DFT results

Calculations on AgTeS2 (space group Pmn21) (at 1 GPa) with r²SCAN yield a cell volume per atom of 24.1 Å3/atom.

Calculations on Pd$_5$Hg (space group C2/m, no. 12) with PET-OMat-S (machine-learned potential) yield a compression modulus of 146 GPa.

Calculations on Hf$_3$NbCu$_4$ (space group P4/mmm, no. 123) with MACE-MPA-0 (machine-learned potential) yield a min. optical phonon freq. at Γ (imag. as negative) of 56.67 1/cm.

Calculations on Zn$_3$N$_2$ (space group P$\bar{3}$m1, no. 164) with r2SCAN+D3(BJ)-ATM yield a computed energy gap of 0.00 eV. Experimentally, Zn3N2 (Ia-3) has an optical gap of 1.28 eV (film, optical transmission).

Calculations on NiAu$_5$In$_4$ (space group C2/m, no. 12) with r²SCAN yield an a-axis lattice constant of 18.78 angstrom, a unit cell dimension b of 4.030 angstrom, a c of 5.457 angstrom, a mass density of 12.24 g/cm³, an average nearest-neighbor distance of 2.689 angstrom and a lattice parameter β (conventional cell) of 99.25 degrees.

Calculations on stillwellite-type CaBPO$_5$ with LDA yield a cell volume per atom of 10.2 Å3/atom. As measured, it has a volume of 10.65 Å³/atom (diffraction).

Calculations on V$_4$CrFe$_3$ (space group P4/mmm, no. 123) with PET-OMat-S (machine-learned potential) yield a min. optical phonon freq. at Γ (imag. as negative) of 87.30 1/cm.

With GGA-PBEsol, we obtain for MgAl$_2$GeO$_6$ (space group R$\bar{3}$, no. 148) a transverse sound velocity v$_t$ of the polycrystalline aggregate of 4.632 km s⁻¹ and a Debye characteristic temperature from elastic data of 708.9 K.